Computed values

- Cs₂Rb₂Na₄SeS₃ [I4mm, no. 107]: DFT (r2SCAN) cell volume per atom 29.9 Å³ per atom
- tungsten diboride [C2/m, no. 12]: SevenNet-l3i5 (machine-learned potential) cell volume per atom 9.3 Å³ per atom [measured: WB2 (P6/mmm): volume 8.03 Å³/atom (diffraction)]
- Au₃Sn₂Ge₂ [C2/m, no. 12]: PET-OMat-S (machine-learned potential) cell volume per atom 22.4 Å³ per atom
- FeCoNi [P4/mmm]: MACE-MPA-0 (machine-learned potential) cell volume per atom 11.3 Å³ per atom
- W4Ni9 [R-3m]: DFT (r2SCAN) cell volume per atom 11.9 Å³ per atom
- Hg2Zn8S2Te3Se5 [C2]: Stillinger-Weber (force field) cell volume per atom 24.9 Å³ per atom
- BaSrZn₆In [P3m1, no. 156]: DFT-PBEsol cell volume per atom 21.3 Å³ per atom
- H₃OBr [R3m, no. 160]: rVV10 cell volume per atom 13.1 Å³ per atom
- Fe₂Pt₃Cu [P4/mmm, no. 123]: EAM (force field) cell volume per atom 12.8 Å³ per atom
- TiCo₂As₂ [P3̄m1, no. 164]: DFT-PBEsol cell volume per atom 14.3 Å³ per atom
- VFe2Ni3 [P4/mmm]: DFT-PBEsol cell volume per atom 11.0 Å³ per atom
- MoRu₂Si [P4/mmm, no. 123]: r²SCAN+SOC cell volume per atom 13.4 Å³ per atom
- Zr₂InAl [P4/mmm, no. 123]: DFT-PBEsol cell volume per atom 20.0 Å³ per atom
- ZrTiAs2TeSe [Imm2]: DFT (r2SCAN) cell volume per atom 20.6 Å³ per atom
- Cs₂CdPb [Cmcm, no. 63]: hybrid DFT (HSE06) cell volume per atom 49.1 Å³ per atom
- NaMoF₆ [Fm3̄m, no. 225]: DFT (r2SCAN) cell volume per atom 17.9 Å³ per atom [measured: volume 17.19 Å³/atom (diffraction)]